| Compound | Space group | Case | observed | Method | Mean atomic volume [A^3/atom] |
|---|---|---|---|---|---|
| Nb2Si | No. 140 | - | - | DFT-r2SCAN | 16 |
| BaMg2Sn | No. 129 | - | - | DFT-r2SCAN | 31 |
| Co3NiPt4 | No. 123 | - | - | DFT-r2SCAN | 13 |
| PdBi | No. 194 | spin-restricted | PdBi (Cmc21): volume 20.90 Å³/atom (diffraction) | r2SCAN+rVV10 | 24 |
| sulfoapatite Ba10(PO4)6S | - | - | volume 17.00 Å³/atom (diffraction) | DFT-r2SCAN | 17 |
| SrNbN3 | No. 71 | - | - | DFT-r2SCAN | 17 |
| Sn3SiO5 | No. 174 | - | - | r2SCAN+rVV10 | 17 |
| Ni2Sc2Te5 | No. 12 | - | - | r2SCAN+rVV10 | 26 |
| CaNi3Se4 | No. 44 | - | - | DFT-r2SCAN | 19 |
| CuSi2 | No. 51 | - | - | DFT-r2SCAN | 17 |
| NiB3 | No. 74 | - | - | DFT-r2SCAN | 8 |
| MgB2C2 | No. 58 | - | - | DFT-r2SCAN | 7 |
| Cu3ScO6 | P-3m1 | - | - | DFT-r2SCAN | 11 |
| Li2Ti2NbN5 | C2/m | no spin | - | DFT-r2SCAN | 10 |
| CsKFe2VO5(PO4) | C2/m | - | - | r2SCAN+U | 16 |
| Mg4V4Cr5Cu4Zn3Sn4 | No. 12 | - | - | DFT-r2SCAN | 16 |
| Ni2MoS5 | No. 11 | - | - | r2SCAN+rVV10 | 16 |
| In4SnSb2Se | I-42m | - | - | r2SCAN+rVV10 | 34 |
| PdGeAs2 | Pbcn | no spin | - | r2SCAN+rVV10 | 19 |
| Y4TiSb5 | R-3m | - | - | r2SCAN+rVV10 | 28 |
| SiI2 | No. 148 | - | - | DFT-r2SCAN | 46 |
| ZnWSiN4 | No. 148 | - | - | DFT-r2SCAN | 13 |
| PO2 | Cm | - | - | r2SCAN+rVV10 | 12 |
| Mg3AgSb3 | No. 8 | - | - | r2SCAN+rVV10 | 25 |